DFT results

AgKO2 (space group Pmmm) was studied in PBEsol, where its volume equals 15.5 Å³ per atom.
AlNiTi (space group P63/mmc) (same cell size and shape as TiPdAl) was studied in PBEsol, where its elastic constant C33 equals 150.4 GPa, its elastic constant C44 equals 20.52 GPa, its largest spin moment on one atom equals 0.000 μB, its Poisson's ratio (Hill average) equals 0.328, its longitudinal speed of sound in a polycrystal equals 5.353 km/s and its transverse speed of sound in a polycrystal equals 2.711 km/s.
Within r²SCAN, La4InGa3O12 (space group P-1) is found to have a volume of 12.5 Å³ per atom.
LiMgPdSn (space group P4/nmm) was studied in r²SCAN, where its density of states within about 0.4 eV of the Fermi level equals 0.279 states/eV per atom and its energy relative to the F-43m order equals 68.61 meV/atom.
Within PBEsol+DMFT, L12 Pd3Cr (space group Pm-3m) (biaxial ε∥ = +1.6%, (001) plane) is found to have a largest lasting moment of a d shell in the paramagnet of 4.309 μB and a largest instantaneous moment of a d shell of 4.402 μB.
Within LDA, FeCr2S4 (space group Fd-3m) (+1% uniaxial strain along [001]) is found to have a density of states within about 0.4 eV of the Fermi level of 0.616 states/eV per atom, a spin polarisation near the Fermi level of 72.42 % and a largest spin moment on one atom of 2.608 μB. In experiments on FeCr2S4 (Fd-3m), the ordered moment is 3.69 μB (for Fe, at 4 K, by neutron diffraction, on a powder).
Au4KRbCs6P4 (space group Cm) was studied in r²SCAN, where its hole mass (harmonic mean over directions) equals 1.151 m_e.
Mg2Pd6B (space group Fm-3m) was studied in rVV10 (remark: doubtful: it includes the strain energy of another functional's geometry), where its energy of formation equals -0.53 eV per atom.
Within EAM (force field), CuAgCo5 (space group I4mm) is found to have a shear modulus (Hill average) of 49.97 GPa, a Young's modulus (Hill average) of 134.6 GPa, an elastic constant C11 of 224.4 GPa, an elastic constant C12 of 80.33 GPa, an elastic constant C13 of 134.0 GPa and an elastic constant C33 of 168.5 GPa.
Within WC, HgS (space group P3m1) is found to have a calculated band gap of 0.00 eV. As measured, HgS (P3121) has a band gap of 2.1 eV (red form).
beta-BBO (BaB2O4) (+2% [0001] uniaxial strain) was studied in M11, where its calculated band gap equals 11.60 eV. Measurements on unstrained BaB2O4 (β, R3c) find a band gap of 6.2 eV (single crystal, 298 K, direct).
1T-SnSe2 (space group P-3m1) (biaxial ε∥ = -0.75%, (10-10) plane) was studied in rev-vdW-DF2 (remark: doubtful: the gap is so narrow that the bands may be inverted), where its mean electron mass equals 0.25 electron masses. Experimentally, unstrained SnSe2 (trigonal, P-3m1) has an electron mass of 0.4 m_e.